* Pb3SnS4 in P4/mmm: r2SCAN-L average volume per atom 26.3 Å³/atom
* Cd4HgO5 in I4/m: PBEsol average volume per atom 13.2 Å³/atom
* Ti4AuSnC2 in P-6m2: HSE06 average volume per atom 14.2 Å³/atom
* Sr3Ag2Cd2P4 in P-3m1: r²SCAN average volume per atom 23.6 Å³/atom
* IrIn6 in P4/mmm: PET-MAD-S 1.6 (machine-learned potential) average volume per atom 23.8 Å³/atom
* L12 SnPt3 in Pm-3m: PBEsol average volume per atom 16.1 Å³/atom [experiment: volume = 16.00 Å³/atom (diffraction)]
* CaAl2As2 in R-3m: r²SCAN average volume per atom 23.3 Å³/atom
* LaZrNbO6 in P312: MACE-MPA-0 (machine-learned potential) average volume per atom 14.9 Å³/atom
* Ti3AlC2N2 in P3m1: AM05 average volume per atom 11.1 Å³/atom
* YAu5 in P-62m: revTPSS average volume per atom 18.5 Å³/atom
* Y2ScPt6Pd3 in C2/m, biaxially strained by -1.5% in the (010) plane: PBEsol average volume per atom 16.0 Å³/atom
* NaInSe2 in P-3m1, -3% biaxial strain in the (0001) plane: PBEsol average volume per atom 22.9 Å³/atom [experiment: unstrained NaInSe2 (R-3m): volume = 23.79 Å³/atom (diffraction)]
* LaIrSn3 in I4mm: revTPSS average volume per atom 24.7 Å³/atom
* Cu2ZnGeTe4 in I-42m, [110] axis strained uniaxially by -1.5%: HSE06 average volume per atom 27.3 Å³/atom
* L12 Pt3Ag in Pm-3m, +1.6% uniaxial strain along [001]: HSE06 average volume per atom 15.6 Å³/atom [experiment: unstrained Pt3Ag (Pm-3m): volume = 14.83 Å³/atom (diffraction)]
* K2TlTaSe4 in I-42m: HSE06 average volume per atom 33.0 Å³/atom
* Cd3HgZn3S7 in R3m: LDA average volume per atom 21.9 Å³/atom
* MgPb2SnSe2S2 in P2/m: PBEsol average volume per atom 24.6 Å³/atom
* LaIrGaN in P4/nmm: HSE06 average volume per atom 17.5 Å³/atom
* HgZn3S2Se2 in Pm, [100] axis strained uniaxially by +1%: SOGGA average volume per atom 22.1 Å³/atom
* ScAl3O6 in P-6m2: HSE06 average volume per atom 10.1 Å³/atom
* Fe4HfSi3 in P4/mmm, -1% biaxial strain in the (001) plane: MS-PBEl average volume per atom 11.2 Å³/atom
* AgCuIn4 in P4/mmm: r²SCAN average volume per atom 22.4 Å³/atom
* Hf3SiC in Cmcm: r2SCAN+rVV10 average volume per atom 16.3 Å³/atom